{"formula": "Rb2PdBr4", "sg": "Cmce", "xc": "r2SCAN+rVV10", "calculated bandgap [eV]": 0.56}
{"formula": "orthorhombic SnS", "sg": "Pnma", "xc": "GW (G₀W₀@r2SCAN)", "calculated bandgap [eV]": 1.57, "experiment": "band gap = 1.08 eV (orthorhombic)"}
{"formula": "Dy2MgPd2", "sg": "P4/mbm", "xc": "PBE", "remark": "4f levels left out", "calculated bandgap [eV]": 0.00}
{"formula": "Eu2Ir5P2", "sg": "R-3m", "xc": "r2SCAN", "calculated bandgap [eV]": 0.00}
{"formula": "Na3Sc2(BO3)3", "sg": "R-3c", "xc": "r2SCAN", "calculated bandgap [eV]": 4.25}
{"formula": "Bi-II", "xc": "r2SCAN+rVV10", "calculated bandgap [eV]": 0.00, "experiment": "Bi (phase not stated): band gap = 0.8 eV (monolayer, planar honeycomb bonded to SiC(0001), topologically nontrivial gap)"}
{"formula": "AgCu3S2", "sg": "P21", "xc": "HSE06", "calculated bandgap [eV]": 0.55}
{"formula": "YBi2O4Cl", "sg": "P4/mmm", "xc": "HSE06", "calculated bandgap [eV]": 2.40, "experiment": "band gap = 2.5 eV (powder, diffuse reflectance)"}
{"formula": "Na2PdH4", "sg": "I4/mmm", "xc": "HSE06", "calculated bandgap [eV]": 3.46}
{"formula": "Ra2LaPaO6", "sg": "Fm-3m", "xc": "HSE06", "calculated bandgap [eV]": 4.89}
{"formula": "Th3Sb4", "sg": "I-43d", "xc": "HSE06", "calculated bandgap [eV]": 0.24}
{"formula": "Cs2PbF6", "sg": "Fm-3m", "xc": "HSE06", "calculated bandgap [eV]": 5.81}
{"formula": "Cs2NaYCl6", "sg": "Fm-3m", "xc": "PBE0", "calculated bandgap [eV]": 7.32}
{"formula": "LuCuP2Se6", "sg": "P21", "xc": "HSE06", "calculated bandgap [eV]": 2.49}
{"formula": "CsCuCl2", "sg": "I4/mcm", "xc": "r2SCAN", "calculated bandgap [eV]": 3.17}
{"formula": "FeVReO7", "sg": "R3", "xc": "r2SCAN+U", "calculated bandgap [eV]": 1.01}